First-principles data

CsIrSe2 [R-3m, No. 166]; DFT-PBEsol; lowest optical phonon at the zone centre (negative if imaginary) 59.87 cm⁻¹
ZrTa2Ru [P4mm, No. 99]; DFT-r2SCAN; phonon-limited resistivity at 300 K 17.7 μΩ cm
Pt2NiIn [P4/mmm, No. 123]; DFT-r2SCAN; volume 15.2 Å³/atom
ordered In0.5Ga0.5As0.25P0.75 [C2, No. 5]; DFT-r2SCAN; energy of formation -0.43 eV/atom
Ba2Au3Ge [Pmm2, No. 25]; PET-MAD-S 1.6 (machine-learned potential); shear modulus (Hill average) 21.51 GPa; Young's modulus (Hill average) 56.82 GPa; Poisson's ratio (Hill average) 0.321; longitudinal speed of sound in a polycrystal 2.975 km/s; transverse speed of sound in a polycrystal 1.528 km/s; elastic Debye temperature 167.4 K
TaAu5 [C2/m, No. 12], at 6 GPa; HISS+SOC; density of states within about 0.2 eV of the Fermi level 0.291 states/eV per atom
In4NSbPAs [Cm]; DFT-HSE06; energy of formation -0.07 eV/atom
Sn3Ge4C [P3m1, No. 156], +2% uniaxial strain along [0001]; HSE03 (remark: doubtful); density of states within about 0.2 eV of the Fermi level 0.120 states/eV per atom
MnP-type nickel germanide; SOGGA11; computed band gap 0.00 eV
Hf2CoN [Cmcm, No. 63]; PET-OMat-S (machine-learned potential) (remark: doubtful: the cell is unstable against strain in DFT); shear modulus (Hill average) 73.70 GPa; Young's modulus (Hill average) 194.6 GPa; Poisson's ratio (Hill average) 0.320; longitudinal speed of sound in a polycrystal 4.677 km/s; transverse speed of sound in a polycrystal 2.406 km/s; elastic Debye temperature 332.7 K
LuCu2 [Fd-3m, No. 227]; DFT-r2SCAN; volume 15.9 Å³/atom
ordered ZnTe0.25S0.75 [P6_3mc, No. 186]; PET-OMat-S (machine-learned potential); volume 22.4 Å³/atom
ordered CaTe0.25Se0.75 [Pm-3m, No. 221]; DFT-PBEsol; volume 26.9 Å³/atom
CaSn2Se2S [Amm2, No. 38]; HISS (remark: doubtful: the cell and its end members may not have kept one structure); energy of mixing from CaSn2S3 and CaSn2Se3 in the I4/mmm structure 5.220 meV/atom
tantalum digermanide (TaGe2) [P6_222, No. 180], at 20 GPa; r2SCAN+SOC; volume 14.5 Å³/atom; vs measured: TaGe2 (P6222) at ambient pressure: volume = 15.79 Å³/atom (diffraction)
A15 iron, +2.4% biaxial strain in the (001) plane; MACE-MPA-0 (machine-learned potential); lowest optical phonon at the zone centre (negative if imaginary) 123.2 cm⁻¹
Ba2Ag2SeTeF2 [P4mm, No. 99], +3% biaxial strain in the (100) plane, other dimensions held; DFT-HSE06; lowest optical phonon at the zone centre (negative if imaginary) 35.24 cm⁻¹
CdSn4S2Se3 [R3m, No. 160]; DFT-PBEsol; energy of formation -0.30 eV/atom
YRhAuCu [Pmmm]; DFT-PBEsol; phonon-limited resistivity at 300 K 7.3 μΩ cm
ordered Mg0.25Hg0.75Se0.25Te0.75 [R3m, No. 160], on the lattice of CdHg3SeTe3; B3PW91; computed smallest direct gap 0.945 eV
Pb3Sn2Se4Te [R3m, No. 160], +4.5% shear strain between [0001] and [1-100]; DFT-r2SCAN (remark: without LO-TO splitting); top optical phonon 160 cm-1
ZrNbV4 [F-43m, No. 216], +1% uniaxial strain along [111], other dimensions held; PET-OMAD-S (machine-learned potential) (remark: without LO-TO splitting); top optical phonon 312 cm-1
MnVF6 [R-3]; DFT-r2SCAN (remark: doubtful: the run may have ended in a false, metastable or unconverged electronic or spin state); lowest optical phonon at the zone centre (negative if imaginary) -779.1 cm⁻¹
SrCdOTe [Cmc2_1, No. 36]; DFT-r2SCAN; hole mass (harmonic mean over directions) 0.412 m_e; highest zone-centre vibration of the computed cell 441.1 cm⁻¹
BiN2F5 [Immm], +2.4% shear strain between [010] and [100]; DFT (LDA) (remark: doubtful: it relaxed to a cell whose proportions differ from the given one's by over 8%); lowest optical phonon at the zone centre (negative if imaginary) 46.06 cm⁻¹
CaLaNiCu [Amm2, No. 38], -3% uniaxial strain along [001]; DFT-PBEsol; volume 22.0 Å³/atom
TiZn2Si [P4/mmm]; DFT-PBEsol; lowest optical phonon at the zone centre (negative if imaginary) 158.4 cm⁻¹
Pb4HgTeSe4 [I4/m, No. 87]; PET-OMAD-S (machine-learned potential); lowest optical phonon at the zone centre (negative if imaginary) 19.72 cm⁻¹
ordered AlAs0.2Sb0.8 [Imm2, No. 44], on the lattice of Ga5AsSb4; HSEsol; computed smallest direct gap 1.488 eV
Ag3Cu [Pm-3m]; rev-vdW-DF2; density of states within about 0.2 eV of the Fermi level 0.267 states/eV per atom
ordered Al0.8Ga0.2N [R-3m, No. 166]; DFT-PBEsol; elastic constant C33 641.8 GPa; elastic constant C44 177.0 GPa; Poisson's ratio (Hill average) 0.183; longitudinal speed of sound in a polycrystal 10.49 km/s; transverse speed of sound in a polycrystal 6.535 km/s; elastic Debye temperature 1050 K
ordered CdSe0.5Te0.5 [P-4m2, No. 115], -2.25% uniaxial strain along [001]; PBE0; computed smallest direct gap 1.763 eV